First-principles data

Hf4S7Se in P3m1 was studied in HSE06@PBE, where its calculated smallest direct gap equals 1.758 eV.
Within PBE, HfGeSi2O8 in I-4m2 (-0.8% biaxial strain parallel to (001)) is found to have an energy relative to the unstrained cell of 1.281 meV/atom and a mean in-plane stress, positive in tension of -2.460 GPa.
CuP2 in P21/c (+1% biaxial strain in the (010) plane) was studied in PBE, where its calculated smallest direct gap equals 0.878 eV.
VTiNbO6 in Cm (-3% biaxial strain parallel to (001)) was studied in PBE, where its volume equals 11 Å³ per atom.
In experiments on Pb (P63/mmc), the volume is 29.31 Å³/atom (diffraction). Within EAM (force field), hcp Pb is found to have a volume of 30 Å³ per atom.
Within LDA, SnGe3 in P3m1 is found to have a density of states within about 0.2 eV of the Fermi level of 0.063 states/eV per atom.
Within HSE06@PBE, ordered MgS0.5Se0.5 in P4/mmm ([110] axis strained uniaxially by +1.5%) is found to have a calculated smallest direct gap of 3.154 eV.
Within GFN1-xTB (tight binding), GeSi2N4 in R3m (at 8 GPa) (remark: doubtful) is found to have a hole mass (harmonic mean over directions) of 3.037 m_e.
Within rev-vdW-DF2, TiSnS3Se in P3m1 is found to have a lattice constant a of 3.581 Å, a lattice constant c of 11.76 Å, a density of 4.345 g/cm³ and a mean distance to the nearest neighbour of 2.528 Å.
Within PBEsol, ordered CsPbCl0.5Br2.5 in Fmm2 is found to have a lattice constant a of 11.17 Å, a lattice constant b of 11.90 Å, a lattice constant c of 11.48 Å, a density of 4.852 g/cm³, a mean distance to the nearest neighbour of 3.036 Å and a shortest distance from Br to its first shell of neighbours of 2.960 Å.
Within MACE-MPA-0 (machine-learned potential), TaWCo6 in Fm-3m is found to have a longitudinal speed of sound in a polycrystal of 5.709 km/s, a transverse speed of sound in a polycrystal of 3.200 km/s and an elastic Debye temperature of 464.2 K.
Within PBEsol, HfZr4NbN6 in Cm (-3% biaxial strain parallel to (001)) is found to have a volume of 11 Å³ per atom.